Simulation summary

Crystal	Symmetry	Case	Theory	Remark	Result	experiment
In₄N₃As	P3m1	ε_[0001] = -2.4%, uniaxial	SOGGA	-	calculated band gap 0.00 eV	-
Ti₂NiAl₃	R3̄m	-	MS-B86bl	-	volume 14.9 Å³/atom	-
CaZr₂SeO₈	Cmmm	-	DFT-PBEsol	without LO-TO splitting	highest zone-center phonon frequency 770 cm-1	-
Ni₂PdSi₂	P4/mbm	-	DFT (LDA)	-	density of states within about 0.2 eV of the Fermi level 0.155 states/eV per atom	-
Cr₄PdGaS₈	F4̄3m	-	DFT (r2SCAN)	-	density 4.238 g/cm³; mean distance to the nearest neighbour 2.342 Å; lattice constant a 10.01 Å; mean distance from the Pd site to its 4 nearest neighbours 2.360 Å	-
ScPt₂Cu	I4/mmm	-	DFT-PBEsol	-	formation energy -0.85 eV/atom	-
ScW₅	Cmmm	-	vdW-DF	-	volume 17.1 Å³/atom	-
Li₅PS	P4/mmm	ε_[001] = -0.8%, uniaxial	DFT (r2SCAN)	-	static dielectric constant 15.0	-
HfTiSnPtSe₈	P2/m	-	HSE06+D3(BJ)	-	calculated band gap 0.00 eV	-
TaPd₂Ni	P4/mmm	(001) in-plane biaxial strain of -2.4%	r2SCAN+rVV10	-	volume 13.8 Å³/atom	-
MgPd₂O₃	Immm	-	hybrid DFT (HSE06)	-	calculated band gap 0.00 eV	-
Ga₃AlN₃Sb	Cm	(001) in-plane biaxial strain of +1.2%	PET-OMat-S (machine-learned potential)	without LO-TO splitting	highest zone-center phonon frequency 569 cm-1	-
CuZn₂GaTe₄	I4̄2m	(100) in-plane biaxial strain of -1.6%	MACE-MPA-0 (machine-learned potential)	-	energy relative to the unstrained cell 2.682 meV/atom; mean in-plane stress, positive in tension -0.934 GPa	-
Hf₂Sn	I4/mcm	-	OFR2	-	volume 21.6 Å³/atom	-
HfTaSi₂C₄	P3m1	-	SevenNet-0 (machine-learned potential)	-	formation energy -0.22 eV/atom	-
Sc₂GaAlN₄	P4/mmm	(001) in-plane biaxial strain of -1.2%	hybrid DFT (HSE06)	-	lattice constant a 3.031 Å; lattice constant c 8.788 Å; density 4.990 g/cm³; mean distance to the nearest neighbour 2.136 Å; shortest distance from N to its first shell of neighbours 2.124 Å; longest distance from N to its first shell of neighbours 2.270 Å	-
ScInBiO2	I4mm	-1.2% biaxial strain in the (001) plane	rMS-RPBEl	-	volume 18.4 Å³/atom	-
Hf2Nb5	R-3m	-	optB88-vdW	-	calculated band gap 0.00 eV	-
Mg₃Zn₃Se₅Te	P3m1	-	LAK	doubtful: it includes the strain energy of another functional's geometry	formation energy -1.09 eV/atom	-
Sr₃BaO₄	Pm3̄m	-	sX-LDA	-	calculated band gap 3.65 eV	-
Sr₂ZnO₂Br₂	C2/m	(100)-plane biaxial strain: +1%, cell clamped out of plane	DFT (LDA)	-	calculated smallest direct gap 3.750 eV	-
YInSbAsO₈	I4̄m2	-	hybrid DFT (HSE06)	-	calculated smallest direct gap 3.557 eV	-
wolframite-type ScTaO4	P2/c	-	HSE06+BSE	-	binding energy of the lowest direct exciton 0.678 eV; energy of the lowest bright exciton 5.307 eV; refractive index at 589 nm with excitons 2.261	-
RbGaGeBr2Cl4	C2	-	DFT (LDA)	-	hole mass (harmonic mean over directions) 2.274 m_e	-
Nb3CN2	P-62m	-	TM	-	formation energy -0.98 eV/atom	-
LaAgGa2Al	I-4m2	-	DFT-PBEsol	-	bulk modulus 87 GPa	-
Rb₂Li₄PSb	Pmm2	-	PET-MAD-S 1.6 (machine-learned potential)	-	volume 26.5 Å³/atom	-
MgZn₃Zr₄Rh₄	I4mm	ε_[001] = -0.8%, uniaxial	DFT (r2SCAN)	without LO-TO splitting	highest zone-center phonon frequency 320 cm-1	-
TiV₂CN₂	P3̄m1	using the TiNb₂CN₂ cell parameters	DFT-PBEsol	-	resistivity times mean free path, ρλ (along c) 8.011 10⁻¹⁶ Ω m²	-
Zn4S3Te	Cm	-	DFT (LDA)	doubtful: it includes the strain energy of another functional's geometry	formation energy -0.70 eV/atom	-
BaAu₂P₄	Fddd	-	DFT-PBEsol	-	volume 21.9 Å³/atom	volume 22.54 Å³/atom (293 K, diffraction)
VTaP₂	Pmc2₁	-	hybrid DFT (HSE06)	-	calculated band gap 0.00 eV	-